DFT results

DFT-r2SCAN gives potassium silver nitrate (KAg(NO3)2) in P21/c a shear modulus G of 10.7 GPa, an elastic modulus of 28.2 GPa, a transverse contraction ratio of 0.32, a density of 3.28 g/cm3, a modulus of hydrostatic compression of 24.9 GPa and a universal anisotropy index (5G_V/G_R + K_V/K_R − 6) of 0.48. Experimentally, KAg(NO3)2 (monoclinic) has a density of 3.219 g/cm³.

r2SCAN+rVV10 shifted to the HSE06 gap predicts that Rb2AgI3 in Pnma has a zero-frequency electronic refractive index of 1.88, an ε_∞ of 3.52, a n at 589 nm of 1.93, a long-wavelength refractive-index anisotropy of 0.014, an optical anisotropy Δn (589 nm) of 0.020 and an Abbe number of 21.

DFT-r2SCAN predicts that strontium metavanadate (SrV2O6) in C2/m has a NN V–O separation of 1.62 Å and a NN Sr–O separation of 2.47 Å.

r2SCAN+rVV10 predicts that Ca2YbSbBr3 in P4/mmm has a NN Ca–Br separation of 3.02 Å, a NN Ca–Sb separation of 3.02 Å and a NN Yb–Br separation of 3.02 Å.

DFT-r2SCAN predicts that NbIr7 in Fm-3m has a N_4d(E_F) of Nb in states/(eV·Nb atom) of 0.74 and a N_5d(E_F) of Ir in states/(eV·Ir atom) of 0.68.

r2SCAN+rVV10 gives KLaSiSe4 in P21 a principal component of the electric field gradient at the potassium site of 0.83 ×10²¹ V/m², an EFG asymmetry parameter η at the K site of 0.41, a K quadrupolar coupling magnitude of 1.21 MHz, a max. NQR freq. (K) of 0.623 MHz, a principal component of the electric field gradient at the lanthanum site of -6.96 ×10²¹ V/m² and an EFG asymmetry parameter η at the La site of 0.64.

DFT-r2SCAN predicts that HfNbSnB in P-3m1 has a ratio of absorption cross-section to particle volume for a small sphere suspended in water at wavelengths of 400 to 700 nm of 12 μm²/μm³ and a ratio of absorption cross-section to particle volume for a small sphere suspended in water at wavelengths of 700 to 1350 nm of 5.5 μm²/μm³.

r2SCAN+rVV10 predicts that Rb3LiNp2S6 in C2/m has a density of states effective mass for electrons of 11 m_0, an effective conduction band density of states (300 K) of 8.8e+20 cm^-3, an energy offset of the next same-spin conduction band of 0.04 eV, a valence-band hole effective mass of 20 m_0, a density-of-states mass m_d* for holes of 14 m_0 and a VB effective density of states at 300 K of 1.4e+21 cm^-3.

DFT-r2SCAN predicts that the 121Sb Mössbauer spectrum of Y2Pt4Ge3Sb in P-4m2 has an antimony isomer shift referenced to InSb of 0.35 mm/s, a signed quadrupole coupling constant (QCC) of Sb of 4.31 mm/s, a principal component of the electric field gradient at the antimony site of -9.82 ×10²¹ V/m² and an EFG asymmetry parameter η at the Sb site of 0.00.

r2SCAN+rVV10 predicts that KAm2Cl8 in P-1 has a D(E_F) with spin-orbit interaction of 0.33 per eV per atom.

DFT-r2SCAN gives KRhF6 in R-3 a shear modulus G of 10.9 GPa, an elastic modulus of 27.7 GPa, a transverse contraction ratio of 0.27, a density of 3.71 g/cm3, a modulus of hydrostatic compression of 20.3 GPa and a universal anisotropy index (5G_V/G_R + K_V/K_R − 6) of 0.45.

r2SCAN+rVV10 predicts that botallackite (tribasic copper chloride) has an average volume per atom of 11 A^3/atom. As measured, it has a volume of 10.92 Å³/atom (diffraction).